DFT results

| compound | space group | system | method | remark | result | measured |
|---|---|---|---|---|---|---|
| tetragonal CoFe14Ni | I4/mmm | - | EAM (force field) | - | volume per atom 12 Å3/atom | - |
| tetragonal CdSe2Sn | P4/mmm | - | LDA | doubtful: it includes the strain energy of another functional's geometry | heat of formation -0.4 eV/atom | - |
| rhombohedral Al2Ca3S5Se | R3 | - | PBEsol | doubtful | direction-averaged hole mass mh (harmonic mean) 6.106 m_e | - |
| Cs2PbHgCl6 | Fm-3m | -2.4% uniaxial strain along [111] | HSE06 | - | length of lattice vector a 11.01 Å; density 4.418 g/cc; nearest-neighbor distance averaged over all atoms 2.916 Å; d_min(Cl–first shell) 2.669 Å; distance from Cl to its farthest first-shell neighbor 2.834 Å; mean transverse strain ε_trans 0.894 % | - |
| monoclinic S5Te3Zr4 | Pm | - | r2SCAN+rVV10 | - | theoretical energy band gap 0.0 eV | - |
| monoclinic Al5InN5Sb | Cm | - | MACE-MPA-0 (machine-learned potential) | - | heat of formation -0.8 eV/atom | - |
| orthorhombic AlBi2Ga | Pmm2 | +3% (001) biaxial strain | r²SCAN | - | volume per atom 33 Å3/atom | - |
| monoclinic Ag2NaS3SeV | Cm | - | r²SCAN | - | volume per atom 31 Å3/atom | - |
| rhombohedral CPb2Si | R3m | pressure: 1 GPa | GAM | - | near-Fermi-level density of states (DOS, window half-width ≈ 0.2 eV) 0.291 states/eV per atom | - |
| orthorhombic AlGaS2Te | Imm2 | - | HSE06 | - | energy difference ΔE with respect to the Pmm2 ordered configuration -0.174 meV per atom | - |
| Pb2ZrTiO6 | P4/mmm | - | r²SCAN | - | energy at which optical absorption first reaches 10 per micrometre 3.408 eV; reflectivity at 589 nm 22.05 %; real part of the complex refractive index at 589 nm 2.771; imaginary part of the refractive index at 589 nm 0.000; real part of the complex refractive index at 193 nm 2.616; imaginary part of the refractive index at 193 nm 1.652 | PbZr0.5Ti0.5O3 (alloy, P4mm): refractive index 2.54 (film, ellipsometry at 633 nm) |
| Au8Zn2Sn | C2/m | - | WC | - | near-Fermi-level density of states (DOS, window half-width ≈ 0.4 eV) 0.267 states/eV per atom | - |
| mu-Co6Ta7 | - | +3% strain applied along the [0001] axis | PET-MAD-S 1.6 (machine-learned potential) | - | volume per atom 14 Å3/atom | - |
| Ag3CuRu2 | Amm2 | - | OFR2 | - | magnetization M 0.1 μB per atom | - |
| CaF2-type FeSi2 | - | +1% (111) biaxial strain | MS-B86bl | - | near-Fermi-level density of states (DOS, window half-width ≈ 0.2 eV) 0.867 states/eV per atom; mean carrier speed at the Fermi energy 4.085 10⁵ m/s; strain-induced change in total energy 1.581 meV per atom; ⟨σ∥⟩ (tension positive) 1.879 GPa | - |
| tetragonal CoGa8La2 | P4/mmm | +2% strain applied along the [100] axis | r²SCAN | - | cell length c 11.44 Å; density 6.777 g/cc; nearest-neighbor distance averaged over all atoms 2.814 Å; d_min(La–first shell) 3.082 Å; distance from La to its farthest first-shell neighbor 3.448 Å; mean transverse strain ε_trans -0.375 % | - |
| triclinic C8H12S4 | P-1 | - | rVV10 | - | effective mass of electrons 2.25 m_e | - |
| RuFe2ZnC | P4/mmm | at 5 GPa | LDA+SOC | - | magnetization M 0.6 μB per atom | - |
| monoclinic Hf4S8Te2Zr | C2/m | - | rev-vdW-DF2 | - | volume per atom 24 Å3/atom | - |
| tetragonal CrLi2O4Rb | I-42m | ferromagnetic (001) planes stacked antiferromagnetically | r²SCAN | - | volume per atom 13 Å3/atom | - |
| Gd2Pt5Si2 | P4/mmm | - | r²SCAN | - | theoretical energy band gap 0.0 eV | - |
| tetragonal Bi2NbSi2Zr | P4mm | -1.2% strain applied along the [001] axis | r²SCAN | - | volume per atom 20 Å3/atom | - |
| hexagonal GaPtTi | P6_3/mmc | - | rSCAN | - | theoretical energy band gap 0.0 eV | - |
| monoclinic AsRuSe | P2_1 | +3% (001) biaxial strain | GLLB-SC | - | theoretical direct band gap 1.439 eV | - |